DFT results

compound & symmetry & case & theory & remark & result & lab value \\
\hline
Ca$_3$La$_3$AlGa$_2$Si$_3$ & C2 & - & AM05 & doubtful: it includes the strain energy of another functional's geometry & heat of formation -0.59 eV per atom & - \\
VGeP & P4/nmm & - & PET-MAD-S 1.6 (machine-learned potential) & - & volume per atom 14.3 Å3/atom & - \\
ZnLaScCd & F$\bar{4}$3m & - & hybrid DFT (HSE06) & - & lowest q = 0 optical phonon frequency ν$_{opt}$ (minus sign if imaginary) 90.25 1/cm & - \\
trigonal ordered Ga0.5In0.5AlO3 & No. 164 & on the lattice of ScInAl2O6 & HSE06+BSE & - & 589 nm refractive index with excitonic contributions included 1.988 & - \\
Ni$_3$In$_2$Ge & P6/mmm & - & hybrid DFT (HSE06) & - & volume per atom 16.0 Å3/atom & - \\
cubic double perovskite Ba$_2$ScTaO$_6$ & - & - & DFT (r2SCAN) & without LO-TO splitting & maximum zone-center phonon frequency (no LO-TO splitting) 813 1/cm & - \\
VNi$_5$ & P4/mmm & - & WC & doubtful: it includes the strain energy of another functional's geometry & heat of formation -0.07 eV per atom & - \\
Pt$_2$Zn$_2$Ge & P$\bar{3}$m1 & - & DFT (r2SCAN) & - & room-temperature resistivity 18.1 μΩ-cm & - \\
YTeF & P63mc & - & SCAN+rVV10 & - & hole eff. mass (directional harmonic avg.) 0.633 mₑ & - \\
LiBaAs & P6$_3$/mmc & - & WC & - & heat of formation -1.00 eV per atom & - \\
NbIrPb & F$\bar{4}$3m & - & DFT (PBEsol) & - & Poisson's ratio from the Hill-averaged bulk and shear moduli 0.349; isotropic aggregate V$_P$ 4.348 km/s; transverse wave speed c$_T$ in a polycrystalline solid 2.091 km/s; Θ$_D$ (elastic) 256.5 K & - \\
HgMgC4N4S4 & I-4 & - & DFT (r2SCAN) & - & calculated lowest direct band-gap energy E$_{dir}$ 3.071 eV & - \\
Sr4S3Se & Pm-3m & - & DFT (r2SCAN) & - & volume per atom 28.5 Å3/atom & - \\
HfMoGe$_2$ & Imm2 & - & DFT (LDA) & - & heat of formation -0.19 eV per atom & - \\
barium silver nitride Ba2AgN & R3m & - & DFT (PBEsol) & - & stiffness matrix element C33 68.51 GPa; stiffness matrix element C44 17.84 GPa; Poisson's ratio from the Hill-averaged bulk and shear moduli 0.326; isotropic aggregate V$_P$ 2.940 km/s; transverse wave speed c$_T$ in a polycrystalline solid 1.495 km/s; Θ$_D$ (elastic) 165.3 K & - \\
InGa$_5$Sb$_6$ & R3 & -1% (0001) biaxial strain & hybrid DFT (HSE06) & - & calculated E$_g$ 0.60 eV & - \\
CuSiSbS & R3m & - & hybrid DFT (HSE06) & - & calculated lowest direct band-gap energy E$_{dir}$ 1.716 eV; hole eff. mass (directional harmonic avg.) 0.262 mₑ & - \\
TaTi$_2$N$_3$ & P31m & - & vdW-DF2 & - & heat of formation -1.19 eV per atom & - \\
AgYAl & P6$_3$/mmc & - & HSEsol+SOC & - & DOS near E$_F$ (about ±0.2 eV) 0.533 states/eV per atom & - \\
Pd4CuAuSn4 & C2/m & - & DFT (r2SCAN) & - & volume per atom 19.1 Å3/atom & - \\
K$_2$GeBr$_4$ & C2/m & - & hybrid DFT (HSE06) & - & calculated E$_g$ 3.13 eV & - \\
LaCu$_4$Ag$_2$ & I4/mmm & - & DFT (r2SCAN) & - & DOS near E$_F$ (about ±0.2 eV) 0.604 states/eV per atom & - \\
Ba$_2$BiNbO$_6$ & C2/m & - & GW (G0W0@r2SCAN) & - & calculated E$_g$ 3.00 eV & Ba2BiNbO6 (double perovskite, R-3): band gap 2.8 eV (film, 300 K, UV-vis-NIR absorption) \\
GeSb$_2$S$_4$ & R$\bar{3}$m & -1% (0001) biaxial strain & rVV10 & - & calculated E$_g$ 0.47 eV & - \\
BaPb$_2$I$_6$ & R$\bar{3}$m & - & TASK & - & hole eff. mass (directional harmonic avg.) 2.083 mₑ & - \\
TlRbHgTe & F$\bar{4}$3m & - & SevenNet-0+D3(BJ) (machine-learned potential) & - & lowest q = 0 optical phonon frequency ν$_{opt}$ (minus sign if imaginary) 38.36 1/cm & - \\
MgAl$_2$SnO$_6$ & P$\bar{3}$m1 & - & SOGGA11 & doubtful: it includes the strain energy of another functional's geometry & heat of formation -2.10 eV per atom & - \\
NaLiHgSiSe$_4$ & I$\bar{4}$ & - & PET-OMAD-S+D3(BJ) (machine-learned potential) & - & heat of formation -0.62 eV per atom & - \\
Rh$_3$Si & P4/mmm & - & DFT (PBEsol) & - & B$_0$ 254 GPa & - \\
Ta$_5$Ni & C2/m & - & hybrid DFT (HSE06) & - & lowest q = 0 optical phonon frequency ν$_{opt}$ (minus sign if imaginary) 99.06 1/cm & - \\
Sc2TiN3 & P-3m1 & on the lattice of Sc2HfN3 & rMS-RPBEl & - & DOS near E$_F$ (about ±0.2 eV) 0.249 states/eV per atom & - \\
Sn$_3$Ge$_8$Si & P3m1 & - & PET-MAD-S 1.6 (machine-learned potential) & - & heat of formation 0.07 eV per atom & - \\